First-principles data

At the BEEF-vdW level, rhombohedral graphite (carbon) (applied [1$\bar{1}$00]–[11$\bar{2}$0] shear of +2.25%) shows a calculated band-gap energy of 0.00 eV. Measurements on unstrained C (diamond II, Fd-3m) find a band gap of 5.47 eV.

At the r²SCAN+D3(BJ) level, NiSe2 (P-3m1) (remark: without LO-TO splitting) shows a maximum zone-center phonon frequency (no LO-TO splitting) of 276 cm⁻¹.

At the LDA level, orthorhombic NaAgTe (Cmme) shows a bulk modulus B$_{0}$ of 26 GPa.

According to SCAN, AlB2-type chromium diboride has an average DOS within approximately ±0.2 eV of the Fermi level of 0.377 states/eV per atom, a ⟨v$_{F}$⟩ of 3.415 10⁵ m/s, a spin polarization near the Fermi level of 66.23 % and a maximum site-projected spin moment of 2.185 μ_B. Experimentally, CrB2 (P6/mmm) has an ordered moment of 0.5 μB (hexagonal C32 (AlB2-type), single crystal, for Cr, neutron scattering).

At the MACE-MPA-0 (machine-learned potential) level, triclinic Ti$_{2}$Ta$_{2}$Mo (P$\bar{1}$) shows a volume per atom of 17.2 Å^3/atom.

According to PBEsol, tetragonal dinickel boride (I4/mcm) (8 GPa) has a volume per atom of 8.3 Å^3/atom. Measurements on Ni2B (I4/mcm) at ambient pressure find a volume of 8.82 Å³/atom (diffraction).

According to rVV10, 3R-MoSe2 (R3m) (-3% uniaxial strain along [11-20], other dimensions held) has a lowest zone-center optical phonon frequency (negative if imaginary) of 159.0 cm⁻¹.

At the MACE-MPA-0 (machine-learned potential) level, rhombohedral In$_{3}$Ga$_{2}$As$_{4}$Sb (R3m) (biaxially strained by -1% in the (0001) plane) shows a volume per atom of 28.3 Å^3/atom.

At the LDA level, orthorhombic Fe$_{3}$PtNi$_{2}$ (Cmmm) (remark: doubtful: it includes the strain energy of another functional's geometry) shows an E$_{f}$ of -0.06 eV/atom.

At the r²SCAN+D3(BJ) level, α-arsenic telluride (C2/m) (-3% strain applied along the [001] axis) shows an E$_{strain}$ of 3.106 meV atom⁻¹ and a σ$_{uniaxial}$ (tensile > 0) of -1.137 GPa.

According to WC, cubic iron monosilicide (Pm$\bar{3}$m) has an average DOS within approximately ±0.4 eV of the Fermi level of 0.484 states/eV per atom.

At the r²SCAN level, MnPd2In (Fm-3m) (-0.75% biaxial strain in the (001) plane) shows an average DOS within approximately ±0.2 eV of the Fermi level of 0.410 states/eV per atom, a ⟨v$_{F}$⟩ of 8.552 10⁵ m/s, a spin polarization near the Fermi level of -17.48 %, a maximum site-projected spin moment of 4.308 μ_B, an E$_{strain}$ of 0.075 meV atom⁻¹ and a direction-averaged in-plane stress σ$_{ip}$ (positive for tension) of -0.215 GPa. When unstrained MnPd2In (Fm-3m) is measured, the ordered moment is 4.3 μB (powder, for Mn, neutron diffraction).

According to TM, tetragonal Sr$_{2}$Fe$_{2}$OS$_{2}$F$_{2}$ (I4/mmm) has an average DOS within approximately ±0.2 eV of the Fermi level of 0.390 states/eV per atom, a spin polarization near the Fermi level of -16.99 % and a maximum site-projected spin moment of 3.331 μ_B. Experimentally, it has an ordered moment of 3.3 μB (for Fe, give or take 0.1, taking the structure to be a non-collinear two-k one, at 12 to 20 K, by neutron diffraction, on a powder).

According to PBEsol, trigonal InSiCN (P3m1) has a transverse elastic wave velocity in the polycrystal of 4.203 km/s and a θ$_{D}$^el of 598.5 K.

According to PET-OMAD-S (machine-learned potential), trigonal Sr$_{2}$CdO$_{3}$ (P$\bar{3}$m1) has a volume per atom of 15.3 Å^3/atom.

According to PBEsol, tetragonal NiAu$_{3}$ (P4/mmm) has an average DOS within approximately ±0.2 eV of the Fermi level of 0.627 states/eV per atom, an isotropically averaged Drude plasma energy of 5.854 eV, a ħω_p,ab of 5.796 eV, a c-axis unscreened plasma energy of 5.968 eV, a mean ρ$_{0}$ × λ over crystal directions of 10.05 10⁻¹⁶ Ω m² and a product of resistivity and electron mean free path in the ab plane of 10.05 10⁻¹⁶ Ω m².

According to MS0, tetragonal YPt$_{4}$CuGa$_{2}$ (P4/mmm) has an average DOS within approximately ±0.2 eV of the Fermi level of 0.368 states/eV per atom.

At the PBEsol level, alpha-MgH2 (P42/mnm) (remark: without LO-TO splitting) shows a maximum zone-center phonon frequency (no LO-TO splitting) of 1485 cm⁻¹.

According to optPBE-vdW, trigonal InSnTe$_{3}$ (P$\bar{3}$1m) has a volume per atom of 36.4 Å^3/atom.

According to PET-OMAD-S+D3(BJ) (machine-learned potential), rhombohedral KLaAg$_{2}$I$_{6}$ (R3) has a lowest zone-center optical phonon frequency (negative if imaginary) of -43.04 cm⁻¹.

At the SevenNet-0 (machine-learned potential) level, tetragonal AgCuAsO$_{4}$ (I$\bar{4}$) shows a C$_{44}$ of 15.23 GPa, a Poisson's ratio (Hill) of 0.406, a polycrystalline longitudinal elastic wave velocity v$_{l}$ of 3.338 km/s, a transverse elastic wave velocity in the polycrystal of 1.328 km/s and a θ$_{D}$^el of 183.4 K.

According to PBEsol, TaNbW2Mo8 (P-1) (-1.2% biaxial strain in the (100) plane) (remark: without LO-TO splitting) has a maximum zone-center phonon frequency (no LO-TO splitting) of 279 cm⁻¹.

At the PET-OMat-S (machine-learned potential) level, zinc-blende GaN (F-43m) (-1.5% uniaxial strain along [111]) shows a volume per atom of 11.6 Å^3/atom. In the lab, unstrained GaN (P63mc) shows a volume of 11.52 Å³/atom (diffraction).

According to PBEsol, LaYTa2O8 (P2) (+2.4% biaxial strain in the (001) plane) (remark: without LO-TO splitting) has a maximum zone-center phonon frequency (no LO-TO splitting) of 770 cm⁻¹.